Formula; Symmetry; System; measured; Method; Remark; Result
Fe7 Os1; Im-3m, cubic; -; -; r2SCAN; -; "largest site-resolved magnetic moment 2.87 Bohr magnetons; spontaneous magnetization 2.33 T; spin polarization ratio at the Fermi energy (absolute value) 35 %; energy of the lowest non-ferromagnetic order relative to the ferromagnetic state 97 meV per magnetic atom"
NbWO5; C2/c; (10-1) surface; -; r2SCAN; -; specific surface energy 0.66 J/m²
Mo2 Ni1; I4/mmm, tetragonal; -; -; r2SCAN; -; formation energy 0.08 eV per atom
(001) Ag1 As1 In2 Te2 surface; I-4m2, tetragonal; -; -; HSE06, as a correction to r2SCAN+rVV10; -; "HSE06 ionization potential 5.07 eV; E_vac − EC (HSE06) 4.55 eV"
Cu1 Dy3 Ni3; Cmcm, orthorhombic; -; -; r2SCAN; 4f moments left out; total magnetic moment per atom 0.00 μB/atom
V5Se4; C2/m; (001) surface; -; r2SCAN; -; specific surface energy 0.46 J/m²
OsSi2 (osmium disilicide); Cmce, orthorhombic; -; band gap 1.4 eV (β-FeSi2 type, orthorhombic, 300 K, indirect); an optimally tuned hybrid with spin-orbit coupling; -; calculated VBM–CBM gap 1.13 eV
Bi2 In1 Na3; P21/c, monoclinic; -; -; r2SCAN+rVV10; -; "G 12 GPa; E 32 GPa"
B1 Cs3 P2; C2/c, monoclinic; -; -; r2SCAN; -; total magnetic moment per atom 0.00 μB/atom
La2 Mg1 Ni1 O6; R-3, rhombohedral; -; -; r2SCAN+U+rVV10; -; bulk elastic modulus 174 GPa
(110) L21 Cu2MnAl surface; -; -; -; r2SCAN; -; fluorine adsorption energy calculated with the r²SCAN functional -1.26 eV
GaTaO4 (gallium orthotantalate); Pnc2, orthorhombic; -; GaTaO4 (P2/c): band gap 4.61 eV (powder, diffuse reflectance); HSE06; -; "calculated direct band gap 5.27 eV; calculated band gap including spin-orbit coupling 5.08 eV"
RbSb2Se4; P-1; (10-1) surface; -; the study of adsorption in HSE06+D4 (starting from r2SCAN+rVV10's structures); -; adsorption energy of hydrogen from HSE06 with the D4 dispersion correction 0.76 eV
Sc4 Te5; I4/m, tetragonal; -; -; r2SCAN+rVV10; -; "mean specific surface energy of the Wulff polyhedron 0.52 J/m²; relative area of the most exposed facet family in the Wulff construction 57 %; equilibrium crystal shape (ECS) flatness 1.179; degree of elongation of the equilibrium particle shape 1; sphericity of the Wulff shape 0.83; energy of formation of a 5 nm nanocrystal -1.277 eV per atom"
C31 Hf32; Pm-3m, cubic; nonmagnetic calculation; -; r2SCAN; -; "density ρ 12.64 g cm⁻³; cohesive energy 8.10 eV per atom; density of states at the Fermi level 0.123 per eV per atom"
Ba4 O1 Rb1 Sb3; I4/mcm, tetragonal; -; -; HSE06; -; calculated direct band gap 1.66 eV
Ba1 In2 Se2 Te2; F222, orthorhombic; -; -; r2SCAN+rVV10; -; bulk elastic modulus 27 GPa
SrAl2O4; P21; -; band gap 6.5 eV; an optimally tuned hybrid with spin-orbit coupling; -; calculated VBM–CBM gap 7.74 eV
(100) Mg2 Pd9 W1 surface; P4/mmm, tetragonal; -; -; r2SCAN; -; specific surface energy 1.80 J/m²
ZnInGaO4; R3m; Ca on In's site; -; r2SCAN, against HSE06's band edges; -; "EA − EV 0.65 eV; trap depth of the deepest defect level, relative to the nearest band edge 0.65 eV; defect emission peak energy 1.58 eV; classical capture barrier 0.80 eV"
LiSr2Ge2; P4/mbm; (201) surface; -; r2SCAN; on (201), N next to Li and Sr, H to Ge; E_ads(dissociated NH3, adjacent fragments, r2SCAN) -1.36 eV
(023) Be1 N2 Zr4 surface; Cmcm, orthorhombic; -; -; r2SCAN; -; workfunction 3.43 eV
La1 S8 Zr4; R-3m, rhombohedral; -; -; r2SCAN; -; formation energy -1.98 eV per atom
Hf5 N4 Sc1; C2/m, monoclinic; isolated Ta solute atom; -; r2SCAN; -; "dilute heat of solution of Ta 0.63 eV; Ta solution enthalpy at saturation 0.63 eV; V(cell with one Ta solute) − V(pristine cell) -3.6 Å³"